crystal & space group & observed & functional & atomic volume [Å3/atom] \\
\hline
Ta₃CN₂ & Amm2, #38 & - & PBEsol & 11.5 \\
rubidium tin tribromide (RbSnBr₃) & R-3m, #166 & - & SevenNet-0 (machine-learned potential) & 40.2 \\
wurtzite gallium monoarsenide & - & GaAs (F-43m): volume 22.59 Å³/atom (diffraction) & PET-MAD-S 1.6 (machine-learned potential) & 22.8 \\
Li9Al4 & P-1 & Li9Al4 (C2/m): volume 17.14 Å³/atom (diffraction) & PET-OMAD-S (machine-learned potential) & 16.3 \\
Ca2GaSn & Amm2 & - & PET-OMat-S (machine-learned potential) & 28.8 \\
Al₃Tl₃Se₅Te & Cm, #8 & - & SevenNet-0+D3(BJ) (machine-learned potential) & 28.4 \\
SrPb2MgNb2O9 & P-3m1 & - & r²SCAN+rVV10 & 12.9 \\
Ga₂In₂P₂SbAs & Pm, #6 & - & LDA & 24.9 \\
TaS2 & R-3m & TaS2 (Fmm2): volume 35.06 Å³/atom (diffraction) & r²SCAN+D3(BJ) & 19.6 \\
Ni₄Pt₂RuCoSi₈ & Cm, #8 & - & PET-OMat-S (machine-learned potential) & 13.2 \\
A15 elemental tantalum & - & Ta (P-421m): volume 18.44 Å³/atom (295 K, diffraction) & PET-OMat-S (machine-learned potential) & 18.6 \\
B₂SbP & P-4m2, #115 & - & r2SCAN & 14.6 \\